We ran PET-MAD-S 1.6 (machine-learned potential) on hexagonal ordered Sr$_{0.5}$Ca$_{0.5}$Mg$_2$ (space group P6$_3$mc) and found that its bulk modulus is 26 GPa.
We ran SevenNet-0 (machine-learned potential) on MgZn2Cd2O5 (space group Cm) and found that its bulk modulus is 109 GPa.
We ran r²SCAN on α-Sn (space group Fd$\bar{3}$m) and found that its bulk modulus is 44 GPa. Experimentally, it has a bulk modulus of 42.6 GPa (α (diamond cubic)).
We ran PET-OMat-S (machine-learned potential) on tetragonal CoPdNi (space group I4mm) and found that its bulk modulus is 178 GPa.
We ran MACE-MPA-0 (machine-learned potential) on hexagonal Zr$_3$CN$_2$ (space group P6$_3$22) and found that its bulk modulus is 219 GPa.
We ran GFN1-xTB (tight binding) on cubic Co$_3$NiSi$_8$ (space group Pm$\bar{3}$m) and found that its bulk modulus is 145 GPa.
We ran EAM (force field) on Fe2CoPd (space group P4/mmm) and found that its bulk modulus is 159 GPa.
When trigonal PdNi$_2$ (space group P$\bar{3}$m1) is calculated with EAM (force field), the bulk modulus is 144 GPa.
We ran r2SCAN+rVV10 on RuNiGeSi (space group P21) and found that its bulk modulus is 203 GPa.
We ran MACE-MPA-0 (machine-learned potential) on trigonal NiPd (space group P$\bar{3}$m1) and found that its bulk modulus is 173 GPa.
When ZnGe2O5 (space group Cmcm) is calculated with rigid-ion Morse (force field), the bulk modulus is 191 GPa.
When monoclinic Y$_2$Bi$_2$Se$_3$Te$_3$ (space group Cm) is calculated with MACE-MPA-0+D3(BJ) (machine-learned potential), the bulk modulus is 36 GPa.
We ran PET-OMat-S (machine-learned potential) on monoclinic Sn$_2$GeSi$_3$N$_8$ (space group Pm) and found that its bulk modulus is 171 GPa.
When hexagonal ScCu$_2$N$_2$I (space group P$\bar{6}$m2) is calculated with PET-MAD-S 1.6 (machine-learned potential), the bulk modulus is 112 GPa.
When monoclinic Sc$_4$AlGaN$_6$ (space group Cm) is calculated with SevenNet-l3i5 (machine-learned potential), the bulk modulus is 145 GPa.
When AsBr4ClMg4 (space group P-6, No. 174) is calculated with r²SCAN, the bulk modulus is 33 GPa.
We ran GGA-PBE on Pt and found that its bulk modulus is 250 GPa. Experiment gives Pt (Fm-3m) a bulk modulus of 278.3 GPa (298 K, isothermal).
When 3C-SiC is calculated with GGA-PBE, the bulk modulus is 214 GPa. Measurements on it find a bulk modulus of 210 GPa (cubic, polycrystal, 293 K).
We ran MACE-MPA-0 (machine-learned potential) on tetragonal Ba$_2$Mg (space group I4/mcm) and found that its bulk modulus is 10 GPa.
We ran Stillinger-Weber (force field) on trigonal CdHgZnS$_3$ (space group P3m1) and found that its bulk modulus is 78 GPa.
We ran MACE-MPA-0 (machine-learned potential) on rhombohedral Li$_2$Sr$_6$SbAsO$_{12}$ (space group R$\bar{3}$) and found that its bulk modulus is 94 GPa.
When In2GaAlSb4 (space group Cm) is calculated with GGA-PBE, the bulk modulus is 41 GPa.
When corundum (Al$_2$O$_3$) is calculated with GGA-PBEsol, the bulk modulus is 242 GPa. In the lab, Al2O3 (R-3c) shows a bulk modulus of 254 GPa.
We ran MACE-MPA-0 (machine-learned potential) on monoclinic Na$_{10}$In$_2$Se$_7$S (space group Pm) and found that its bulk modulus is 21 GPa.
We ran r²SCAN on cubic BaTiO3 (space group Pm-3m) and found that its bulk modulus is 182 GPa. Experiment gives it a bulk modulus of 200 GPa (cubic perovskite).
We ran PET-MAD-S 1.6 (machine-learned potential) on monoclinic ordered ZrSe$_{1.5}$S$_{0.5}$ (space group P2$_1$) and found that its bulk modulus is 65 GPa.
We ran MACE-MPA-0 (machine-learned potential) on orthorhombic BaSrOI$_2$ (space group Ima2) and found that its bulk modulus is 26 GPa.
When AlIn3SbAs3 (space group R3m) is calculated with GGA-PBEsol, the bulk modulus is 53 GPa.
When cubic ordered Sn$_{0.125}$Si$_{0.375}$Ge$_{0.5}$ (space group P$\bar{4}$3m) is calculated with GGA-PBEsol, the bulk modulus is 72 GPa.
When tetragonal ordered Na$_{0.5}$Li$_{0.5}$H (space group P4/mmm) is calculated with PBEsol+D3(BJ), the bulk modulus is 32 GPa.
When monoclinic Bi$_4$Sb$_4$Se$_5$STe$_6$ (space group Pm) is calculated with PET-OMAD-S+D3(BJ) (machine-learned potential), the bulk modulus is 47 GPa.
When trigonal ordered Sc$_{0.5}$Ga$_{0.5}$N (space group P3m1) is calculated with GGA-PBE, the bulk modulus is 146 GPa.